{"compound": "Ni2Mn5VO12", "space_group": "C2/m, no. 12", "method": "r²SCAN", "largest spin moment on one atom [μB]": 3.930}
{"compound": "GaAl3O6", "space_group": "R-3", "system": "+2% biaxial strain in the (0001) plane", "method": "GW (G0W0 from PBE)", "computed band gap [eV]": 6.38, "observed": "GaAl3O6 (alloy, R-3c): band gap 7.88 eV (film, XPS energy-loss onset)"}
{"compound": "Au2Pb", "space_group": "Fd-3m, no. 227", "system": "+1% biaxial strain parallel to (001)", "method": "PET-OMat-S (machine-learned potential)", "remark": "without LO-TO splitting", "highest zone-center phonon frequency [cm-1]": 168}
{"compound": "AlB3N3P", "space_group": "Cm, no. 8", "method": "PBE+D3(BJ)", "lattice constant a [Å]": 13.54, "lattice constant b [Å]": 2.789, "lattice constant c [Å]": 4.999, "density [g/cm³]": 2.496, "mean distance to the nearest neighbour [Å]": 1.548, "β of the conventional cell [°]": 111.1}
{"compound": "Ge2Ga2Se5", "space_group": "P-3m1, no. 164", "method": "rev-vdW-DF2", "density [g/cm³]": 5.638, "mean distance to the nearest neighbour [Å]": 2.655, "lattice constant a [Å]": 3.839, "mean distance from the Se site to its first shell of neighbours [Å]": 2.729}
{"compound": "Cd4ZnHgTe6", "space_group": "Pm, no. 6", "method": "GGA-PBEsol", "hole mass (harmonic mean over directions) [m_e]": 0.098}
{"compound": "Cu2NiAg", "space_group": "F-43m", "method": "PET-OMat-S (machine-learned potential)", "volume [Å³/atom]": 13.0}
{"compound": "Cd3BN3", "space_group": "P4/mmm, no. 123", "method": "WC", "volume [Å³/atom]": 13.3}
{"compound": "Sn4S2SeTe", "space_group": "Pm, no. 6", "system": "at the lattice parameters of Ge4S2SeTe", "method": "rev-vdW-DF2", "mean distance to the nearest neighbour [Å]": 2.685, "mean distance from the Sn site to its 3 nearest neighbours [Å]": 2.727}
{"compound": "ZnGa2S4 (zinc thiogallate)", "space_group": "R3m, no. 160", "method": "rev-vdW-DF2", "volume [Å³/atom]": 20.2}
{"compound": "NaI (sodium iodide)", "space_group": "Fm-3m, no. 225", "system": "uniaxial [111] strain of -3%", "method": "HSEsol", "computed smallest direct gap [eV]": 4.538, "observed": "unstrained NaI (Fm-3m): band gap 5.9 eV"}
{"compound": "cubic aluminum antimonide", "system": "at the lattice parameters of GaSb", "method": "r²SCAN", "Poisson's ratio (Hill average)": 0.276, "longitudinal speed of sound in a polycrystal [km/s]": 4.965, "transverse speed of sound in a polycrystal [km/s]": 2.761, "elastic Debye temperature [K]": 298.4, "observed": "unstrained AlSb (F-43m): Poisson's ratio 0.26 (polycrystal, 298 K), longitudinal speed of sound 4.85 km/s (298 K), transverse speed of sound 2.84 km/s; unstrained AlSb (zincblende, F-43m): Debye temperature 292 K (300 K)"}
{"compound": "Hf3ZrO8", "space_group": "P1", "system": "+1.5% biaxial strain in the (001) plane", "method": "MACE-MPA-0 (machine-learned potential)", "volume [Å³/atom]": 11.6}
{"compound": "ordered RuGe0.5Si0.5", "space_group": "P21, no. 4", "system": "+1.5% biaxial (001) strain at constant perpendicular cell length", "method": "GGA-PBEsol", "remark": "without LO-TO splitting", "highest zone-center phonon frequency [cm-1]": 412}
{"compound": "Hf2Nb2Mo2C5", "space_group": "Cm, no. 8", "system": "+0.8% biaxial strain parallel to (001)", "method": "LDA", "density of states within about 0.4 eV of the Fermi level [states/eV per atom]": 0.358}
{"compound": "GaAl2N3", "space_group": "P-3m1, no. 164", "system": "+1.2% biaxial strain parallel to (10-10)", "method": "PET-OMAD-S (machine-learned potential)", "volume [Å³/atom]": 8.8}